Simulation summary

compound & space group & case & expt. & method & remark & result \\
\hline
Na4UO5 & I4/m & - & - & r2SCAN meta-GGA & - & mass density 5.24 g/cm^3; E$_{hull}$ (compound itself excluded from the hull) -64 meV per atom; crystal binding energy relative to isolated atoms 4.93 eV atom⁻¹ \\
trigonal B1 Pt3 Rh6 & P$\bar{3}$1m, #162 & - & - & r2SCAN meta-GGA & - & volume 13.7 Å^3/atom \\
orthorhombic K2 Pt1 Se2 & Immm, #71 & - & - & r²SCAN+rVV10 & - & magnetic moment 0.00 Bohr magnetons per atom \\
Cs2Si2Se5 & I-42m & - & - & HSEsol & - & volume 34.8 Å^3/atom \\
cubic Fe13 Pt3 & Pm$\bar{3}$m, #221 & - & - & r2SCAN meta-GGA & - & volume 12.7 Å^3/atom \\
monoclinic Ag1 Cs1 P2 S6 & C2, #5 & - & - & r²SCAN+rVV10 & - & volume 25.3 Å^3/atom \\
cubic K$_2$ReI$_6$ (potassium hexaiodorhenate) & Fm$\bar{3}$m, #225 & - & - & r²SCAN+rVV10 & - & E$_f$ -0.77 eV atom⁻¹ \\
BaSmCuFeO5 & P4mm & - & - & a test of r²SCAN+U's magnetic order (no splitting calculated) & - & mean altermagnetic spin-splitting energy calculated with the HSE06 hybrid functional 0.000 eV \\
orthorhombic Ag4 Ge4 Y3 & Immm, #71 & - & - & r2SCAN meta-GGA & - & magnetic moment 0.00 Bohr magnetons per atom \\
tetragonal Al3 La4 O10 & I4/mmm, #139 & - & - & GGA-PBE & - & volume 11.9 Å^3/atom \\
tetragonal Cr2 Lu2 O7 & I4$_1$/a, #88 & - & - & r²SCAN+U & - & magnetic moment 0.36 Bohr magnetons per atom \\
orthorhombic La1 Te3 Y1 & Cmcm, #63 & - & - & BEEF-vdW & - & mass density 5.84 g/cm^3 \\
hexagonal Au2 Ga2 Sn1 & P6$_3$/mmc, #194 & - & - & r2SCAN meta-GGA & - & mass density 10.62 g/cm^3; E$_{hull}$ (compound itself excluded from the hull) -10 meV per atom; crystal binding energy relative to isolated atoms 3.35 eV atom⁻¹; N(E$_F$) 0.31 per eV per atom \\
tetragonal Gd1 Ir1 Pt1 & P4$_1$22, #91 & - & - & r2SCAN meta-GGA & - & incompressibility 189 GPa \\
orthorhombic Li$_3$TaO$_4$ (lithium orthotantalate) & Pmn2$_1$, #31 & - & - & HSE06 hybrid DFT & - & magnetic moment 0.00 Bohr magnetons per atom \\
SrCo2ThO6 & P1 & - & - & r²SCANh & - & E$_f$ -2.53 eV atom⁻¹ \\
Cs2KLiBr4 & I-42m & - & - & r²SCAN+rVV10 & - & computed electronic band gap 5.00 eV \\
Cs2SiH2Br4 & I4/mmm & - & - & G0W0 with the Bethe-Salpeter equation (from r²SCAN) & - & computed optical energy gap from BSE on top of G0W0 5.08 eV; lowest direct excitonic transition energy from G₀W₀ and the Bethe–Salpeter equation 5.16 eV; computed excitonic binding energy entering the optical bandgap 1.32 eV \\
tetragonal Al1 Au2 Ca1 Ga1 & P4/nmm, #129 & - & - & r2SCAN meta-GGA & - & mass density 8.75 g/cm^3; E$_{hull}$ (compound itself excluded from the hull) -6 meV per atom; crystal binding energy relative to isolated atoms 3.73 eV atom⁻¹; N(E$_F$) 0.40 per eV per atom \\
AgCr(SO4)2 & C2/m & - & - & r²SCAN+U & - & mass density 3.91 g/cm^3 \\
rhombohedral HgTiO$_3$ (mercury titanate) & R$\bar{3}$c, #167 & - & - & r2SCAN meta-GGA & - & computed electronic band gap 1.82 eV \\
orthorhombic F5 Na1 Yb2 & Pbam, #55 & - & - & HSE06 hybrid DFT & - & computed min. direct gap 2.66 eV \\
monoclinic Cs2 Fe1 Ga1 S4 & C2, #5 & - & - & HSE06 hybrid DFT & - & computed electronic band gap 2.96 eV \\
orthorhombic Ba2 Cd2 K1 Pb4 & Cmcm, #63 & no spin & - & r2SCAN meta-GGA & - & mass density 6.76 g/cm^3; crystal binding energy relative to isolated atoms 2.47 eV atom⁻¹; N(E$_F$) 0.43 per eV per atom \\
rhombohedral B2 Ni1 O6 V1 & R$\bar{3}$, #148 & - & - & r²SCAN+U & - & mass density 4.31 g/cm^3 \\
rhombohedral Ba3 Ho4 O9 & R32, #155 & - & - & GGA-PBEsol & - & E$_f$ -3.29 eV atom⁻¹ \\
cubic Ba1 K1 O6 Os2 & Fm$\bar{3}$m, #225 & - & - & r2SCAN meta-GGA & - & incompressibility 203 GPa \\
orthorhombic Be1 Ni1 Th1 & Pnma, #62 & - & - & r2SCAN meta-GGA & - & mass density 9.94 g/cm^3; crystal binding energy relative to isolated atoms 5.03 eV atom⁻¹; N(E$_F$) 0.542 per eV per atom \\
clinopyroxene LiGe$_2$VO$_6$ & - & - & volume = 11.04 Å³/atom (diffraction) & r²SCAN+U & - & volume 11.1 Å^3/atom \\
LaNiC2 & Cmcm & - & - & r2SCAN meta-GGA & - & volume 13.9 Å^3/atom \\
hexagonal FeN (iron mononitride) & P6$_3$mc, #186 & - & - & r2SCAN meta-GGA & - & E$_f$ -0.12 eV atom⁻¹ \\
NaHoO2 & R-3m & - & - & r2SCAN meta-GGA & 4f moments left out & magnetic moment 0.00 Bohr magnetons per atom \\